DFT results

PET-OMAD-S+D3(BJ) (machine-learned potential) predicts that an atomically thin sheet of indium(II) selenide (R3m) (1 layer thick) has a formation energy per atom of -0.3 eV per atom.

MACE-MPA-0 (machine-learned potential) gives an atomically thin sheet of BiSc3Se2Te2S2 a formation energy per atom of -1.2 eV per atom.

PET-OMAD-S+D3(BJ) (machine-learned potential) gives antimony(III) selenide (Pnma) a formation energy per atom of -0.3 eV per atom. When Sb2Se3 (Pnma) is measured, the formation enthalpy is -127 kJ/mol, or -0.263 eV/atom (orthorhombic).

vdW-DF predicts that W2Se3S (Cm) (remark: doubtful: it includes the strain energy of another functional's geometry) has a formation energy per atom of -0.5 eV per atom.

PBEsol gives Ta3As2P (Cmcm) a formation energy per atom of -0.6 eV per atom.

PBE gives BaCd2Sb2 (P-3m1) a formation energy per atom of -0.6 eV per atom.

rSCAN gives WMoP2As2 (Cm) (remark: doubtful: it includes the strain energy of another functional's geometry) a formation energy per atom of -0.3 eV per atom.

BLYP gives YAl2N3 (P-3m1) (remark: doubtful: it includes the strain energy of another functional's geometry) a formation energy per atom of -1.2 eV per atom.

PW91 gives Ni4FeRu3 (R-3m) (remark: doubtful: it includes the strain energy of another functional's geometry) a formation energy per atom of 0.1 eV per atom.

PET-OMAD-S (machine-learned potential) predicts that Sn2SSe (R-3m) has a formation energy per atom of -0.5 eV per atom.

PET-OMat-S+D3(BJ) (machine-learned potential) gives an atomically thin sheet of Mo3SSe4Te (Cm) (1 layer thick) a formation energy per atom of -0.6 eV per atom.

PET-OMAD-S (machine-learned potential) predicts that ScTaPbGe3 (C2) has a formation energy per atom of -0.2 eV per atom.

PBE predicts that Sn5GeN8 (Pm) (remark: doubtful: it includes the strain energy of another functional's geometry) has a formation energy per atom of 0.3 eV per atom.

PBE gives TaSn2GeO8 (I-42m) a formation energy per atom of -1.8 eV per atom.

LDA gives ScInSiGeO7 (P1) a formation energy per atom of -2.7 eV per atom.

MACE-MPA-0 (machine-learned potential) predicts that TiGe3N4O2 (P1) has a formation energy per atom of -0.9 eV per atom.

MACE-MPA-0 (machine-learned potential) predicts that CSi5 (C2/m) has a formation energy per atom of 0.2 eV per atom.

PBE gives Sn3Si2GeO12 (P2) a formation energy per atom of -1.8 eV per atom.

r²SCAN+rVV10 predicts that TaWS3Te (P3m1) (remark: doubtful: it includes the strain energy of another functional's geometry) has a formation energy per atom of -0.9 eV per atom.

PBE gives delta′-NbN (P63/mmc) a formation energy per atom of -1.1 eV per atom. As measured, NbN (hexagonal) has a formation enthalpy of -56.8 kcal/mol.

PBE gives KNaMn2Fe2As4 (Cmm2) (remark: doubtful: it includes the strain energy of another functional's geometry) a formation energy per atom of -0.2 eV per atom.

PBEsol+D3(BJ) predicts that Ba3Si4 (P4_2/mnm) (remark: doubtful: it includes the strain energy of another functional's geometry) has a formation energy per atom of -0.5 eV per atom. In experiments on it, the formation enthalpy is -354.9 kJ/mol (powder, Knudsen effusion vapour pressures).

PBE+D3(BJ) predicts that an atomically thin sheet of TaPbPCl (P3m1) (1 layer thick) has a formation energy per atom of -0.5 eV per atom.

MACE-MPA-0+D3(BJ) (machine-learned potential) gives an atomically thin sheet of Mo3SSe3Te2 (Cm) (1 layer thick) a formation energy per atom of -0.5 eV per atom.